Q: What does r²SCAN give for VAl (P-6m2) (+3% biaxial strain in the (0001) plane)?
A: The calculated band gap is 0.00 eV.

Task: estimate the PBE+D2 result for rock-salt CrN (Fm-3m) (remark: not the ground state; doubtful; without LO-TO splitting).
Answer: top optical phonon 242 cm-1
When CrN (Fm-3m) is measured, the highest zone-centre phonon is 403 cm⁻¹ (film, 300 K, far-infrared ellipsometry).